When B20 NiSi [P213] (-3% biaxial strain in the (001) plane, other dimensions held) is calculated with HSE06 (remark: without LO-TO splitting), the maximum zone-center phonon frequency (no LO-TO splitting) is 432 cm-1. In experiments on NiSi (Pnma), the highest zone-centre phonon is 398 cm⁻¹ (film, Raman scattering at room temperature).